Q: What does r²SCAN give for ZrBe2 (P6/mmm, No. 191)?
A: The bulk elastic modulus is 123 GPa.

Task: estimate the r²SCAN result for hexagonal NbSi2.
Answer: bulk elastic modulus 184 GPa
Experiment gives it a bulk modulus of 191.5 GPa (single crystal, resonant ultrasound spectroscopy).

Q: What does r2SCAN+rVV10 give for InNbBr6 (P312, No. 149)?
A: The bulk elastic modulus is 12 GPa.

Q: What does r2SCAN+rVV10 give for RbCaI3 (Pnma, No. 62)?
A: The bulk elastic modulus is 16 GPa.

Q: What does r²SCAN give for Sc4As3Te (Cmmm)?
A: The bulk elastic modulus is 86 GPa.

Q: What does PBEsol give for MgHg2 (I4/mmm)?
A: The bulk elastic modulus is 55 GPa.

Q: What does r²SCAN give for Mg2ZnGa4 (I4/mmm, No. 139)?
A: The bulk elastic modulus is 63 GPa.

Task: estimate the r²SCAN result for GeSi3 (R-3m, No. 166).
Answer: bulk elastic modulus 91 GPa

Task: estimate the r²SCAN result for Cs2SmReN4 (P21/m, No. 11).
Answer: bulk elastic modulus 48 GPa

Q: What does r²SCAN give for B2 MgTl (Pm-3m)?
A: The bulk elastic modulus is 41 GPa.

Q: What does r2SCAN+U give for Mg2NiO3 (C2/m, No. 12)?
A: The bulk elastic modulus is 181 GPa.

Task: estimate the r²SCAN result for LuB12 (Fm-3m, No. 225).
Answer: bulk elastic modulus 225 GPa
In the lab, it shows a bulk modulus of 224.9 GPa (experimental value quoted from Czopnik et al.).

Task: estimate the r²SCAN result for CsAlSeS (P21/c, No. 14).
Answer: bulk elastic modulus 16 GPa

Task: estimate the r2SCAN+U result for CaCu2O2 (I41/amd, No. 141).
Answer: bulk elastic modulus 93 GPa

Task: estimate the r2SCAN+rVV10 result for InGeAsS (P63mc).
Answer: bulk elastic modulus 33 GPa

Q: What does r²SCAN give for NaThAgAs2 (P3m1, No. 156)?
A: The bulk elastic modulus is 29 GPa.

Task: estimate the r²SCAN result for HfMo2O8 (P213).
Answer: bulk elastic modulus 90 GPa

Task: estimate the r²SCAN result for TiCuAu3 (Cm).
Answer: bulk elastic modulus 157 GPa

Q: What does PBEsol give for TiCo4Be3 (P4/mmm, No. 123)?
A: The bulk elastic modulus is 211 GPa.

Q: What does r2SCAN+rVV10 give for Ba4In2Te2Se5 (P4/mbm, No. 127)?
A: The bulk elastic modulus is 34 GPa.

Q: What does r2SCAN+rVV10 give for CdZrSnS4 (Imma, No. 74)?
A: The bulk elastic modulus is 61 GPa.

Task: estimate the r²SCAN result for ReRuB4 (Pmma, No. 51).
Answer: bulk elastic modulus 333 GPa

Task: estimate the r2SCAN+rVV10 result for LuCuZnTe3 (R3m, No. 160).
Answer: bulk elastic modulus 56 GPa

Q: What does r2SCAN+U give for TlV3O8 (P21/m, No. 11)?
A: The bulk elastic modulus is 32 GPa.

Q: What does r2SCAN+U give for La3CuO6 (P2/m, No. 10)?
A: The bulk elastic modulus is 128 GPa.

Q: What does r²SCAN give for LaPtTe (Pnma, No. 62)?
A: The bulk elastic modulus is 63 GPa.

Task: estimate the r²SCAN result for W7N (I4/m, No. 87).
Answer: bulk elastic modulus 301 GPa

Task: estimate the r²SCAN result for Mn4Fe (P213).
Answer: bulk elastic modulus 85 GPa

Q: What does r2SCAN+rVV10 give for Ca4CoHf5Ti5SbO28 (P1, No. 1)?
A: The bulk elastic modulus is 183 GPa.

Task: estimate the r²SCAN result for ZrBeC (P63/mmc, No. 194).
Answer: bulk elastic modulus 214 GPa

Task: estimate the r2SCAN+rVV10 result for HfTa2Sb (P42/mmc, No. 131).
Answer: bulk elastic modulus 171 GPa

Task: estimate the r²SCAN result for V2ReMn (P4/mmm).
Answer: bulk elastic modulus 154 GPa